Simulation summary

compound & space group & case & measured & functional & remark & result \\
\hline
RhNi3Al4 & P4/mmm & - & - & WC & - & DOS near E$_F$ (about ±0.2 eV) 0.369 states/eV per atom \\
B5P2AsBiSb & P1 & - & - & DFT-r2SCAN & - & B$_0$ 129 GPa \\
Ge$_3$C & R$\bar{3}$m & - & - & DFT-r2SCAN & - & DOS near E$_F$ (about ±0.2 eV) 0.066 states/eV per atom \\
YTaN$_2$O & Pmc2$_1$ & - & - & HSEsol & doubtful & electron effective mass 1.00 mₑ \\
4Ha-NbSe$_2$ & - & - & - & HSE06+D3(BJ) & - & DOS near E$_F$ (about ±0.4 eV) 0.609 states/eV per atom \\
rutile GeO$_2$ & P4$_2$/mnm & - & a = 4.396 Å (298 K, X-ray powder diffraction) & DFT-r2SCAN & - & unit-cell parameter a 4.411 Å; unit-cell edge length c 2.870 Å \\
SnGe$_4$Si & Cm & (010)-oriented surface, H-passivated thin film, t = 6.1 Å & - & GAM & doubtful: it includes the strain energy of another functional's geometry & excess energy per unit surface area vs. the bulk and free H$_2$ molecules 0.250 J m-2 \\
La$_2$AgCu & Pmc2$_1$ & (110)-oriented surface, thickness t = 7.3 Å & - & WC & doubtful: it includes the strain energy of another functional's geometry & E$_{surf}$ 1.26 J m-2 \\
ordered Ga$_{0.375}$Al$_{0.625}$As & Cm & $\mathrm{Ga_{i}}^{×}$ defect, 64-atom host supercell, chemical potentials taken from the elemental phases & - & DFT-PBEsol & doubtful & formation energy E$_f$ 2.35 eV \\
ordered Mg$_{1.5}$Zn$_{0.5}$In & P4/mmm & (110)-oriented surface, thickness t = 4.4 Å & - & WC & - & calculated electronic band gap 0.00 eV \\
YTi$_2$Rh$_2$ & I4/mmm & $\mathrm{Ti_{Rh}}^{×}$ defect, 25-atom supercell & - & DFT-r2SCAN & - & average displacement of first-nearest-neighbor atoms away from the defect site 0.009 Å; max. displacement of host atoms 0.168 Å \\
La$_2$PdSn$_4$ & Pm & - & - & DFT-PBEsol & - & unit-cell parameter a 4.531 Å; lattice constant b 4.515 Å; crystallographic density D$_x$ 7.762 g/cm3; mean nearest-neighbour distance 2.867 Å; mean bond length at the Pd site for 5-fold coordination 2.639 Å \\
Sr2Au3AgGa4 & C222 & Cu substituting for Au (5-fold site), 1 in 9 & - & DFT (LDA) & doubtful: it includes the strain energy of another functional's geometry & ΔE$_{sub}$ 0.83 eV \\
RuCoGa$_2$ & Fm$\bar{3}$m & (110)-oriented surface, thickness t = 8.3 Å & - & DFT-PBEsol & - & work function Φ 4.87 eV \\
CoSe$_2$ & - & (001) thin film, ≈10-Å-thick layer & - & DFT-r2SCAN & - & DOS near E$_F$ (about ±0.2 eV) 0.740 states/eV per atom \\
CaCu$_4$Al$_7$Pb & P1 & well-separated dopants & - & r2SCAN+rVV10+SOC & doubtful: the cells may differ in a second way, such as a distortion that only some of them made, so their differences needn't come from the stated change & DOS near E$_F$ (about ±0.4 eV) 0.267 states/eV per atom \\
CaMg$_3$Nb$_2$N$_6$ & P1 & - & - & DFT-PBEsol & - & aggregate compressional wave velocity V$_P$ 7.413 km s⁻¹; S-wave velocity of the polycrystalline material 3.887 km s⁻¹; Debye temperature (elastic) 551.5 K \\
cristobalite-type PNO & I2$_1$2$_1$2$_1$ & $\mathrm{As_{P}}$ defect, 1 out of 12 & - & DFT-HSE06 & - & unit-cell parameter a 4.512 Å; lattice constant b 4.841 Å; unit-cell edge length c 7.056 Å; ⟨d$_{NN}$⟩ (dopant site, 4-fold coordination) 1.716 Å; relative change in volume per atom 1.424 % \\
Ti4AlC2S & P-6m2 & - & - & DFT-r2SCAN & - & unit-cell parameter a 3.129 Å; unit-cell edge length c 12.45 Å; crystallographic density D$_x$ 4.319 g/cm3; mean nearest-neighbour distance 2.268 Å; smallest interatomic separation 2.122 Å \\
Fr2HCl & R-3m & - & - & HSEsol & - & calculated minimum direct energy gap 3.827 eV \\
Nb$_2$Ir$_9$Rh & P4/mmm & - & - & DFT-r2SCAN & - & DOS near E$_F$ (about ±0.4 eV) 0.739 states/eV per atom \\
NbZn$_2$Ga & P4/mmm & - & - & optB88-vdW & - & DOS near E$_F$ (about ±0.4 eV) 0.230 states/eV per atom \\
Zr5C4N & C2/m & Si substituting for C (site 2 of 2), 1 in 12 & - & DFT-r2SCAN & - & unit-cell parameter a 5.806 Å; lattice constant b 3.352 Å; unit-cell edge length c 13.79 Å; ⟨d$_{NN}$⟩ (dopant site, 6-fold coordination) 2.516 Å; relative change in volume per atom 3.005 % \\
ZrZnInAl & Pmmm & $\mathrm{Au_{Zn}}$ defect, 1 out of 8 & - & DFT-r2SCAN & - & unit-cell parameter a 4.153 Å; lattice constant b 4.162 Å; unit-cell edge length c 4.265 Å; ⟨d$_{NN}$⟩ (dopant site, 12-fold coordination) 2.971 Å; relative change in volume per atom 0.527 % \\
PtB & - & (11$\bar{2}$0) thin film, ≈9-Å-thick layer & - & DFT-r2SCAN & - & work function Φ 5.10 eV \\
Mg2RhAl4Ge2 & C2/m & neutral Rh interstitial, 36-atom cell, from the pure elements & - & PET-OMAD-S (machine-learned potential) & - & formation energy E$_f$ -1.52 eV \\
Ga$_2$S$_2$Te & - & $\mathrm{Bi_{Te}}$ defect in a sheet, 1 out of 12 & - & DFT-r2SCAN & - & ΔE$_{sub}$ 0.10 eV \\
LaLuO$_3$ & R$\bar{3}$ & - & - & MACE-MPA-0 (machine-learned potential) & - & C$_{44}$ 52.35 GPa; ν$_{VRH}$ 0.315; aggregate compressional wave velocity V$_P$ 4.969 km s⁻¹; S-wave velocity of the polycrystalline material 2.581 km s⁻¹; Debye temperature (elastic) 344.6 K \\
ordered LaP$_{0.2}$Sb$_{0.8}$ & I4/mmm & (001)-oriented surface, thickness t = 15.9 Å & - & DFT-r2SCAN & - & mean nearest-neighbour distance 3.149 Å; slab thickness d between the centres of the outermost atoms 12.85 Å; smallest interatomic separation 3.047 Å \\
MgScPtAu & F$\bar{4}$3m & (110)-oriented surface, thickness t = 4.6 Å & - & DFT-HSE06 & - & work function Φ 3.75 eV \\
ordered Hf$_3$In$_{0.5}$Al$_{0.5}$ & P4/mmm & $\mathrm{Al_{Hf}}^{×}$ defect (next to 4 Al and 8 Hf), 32-atom supercell & - & DFT-PBEsol & - & DOS near E$_F$ (about ±0.4 eV) 0.825 states/eV per atom \\
CaMg$_5$La$_2$ & I4/mmm & (100)-oriented surface, thickness t = 9.9 Å & - & DFT-HSE06 & doubtful: the cells may differ in a second way, such as a distortion that only some of them made, so their differences needn't come from the stated change & DOS near E$_F$ (about ±0.2 eV) 0.828 states/eV per atom \\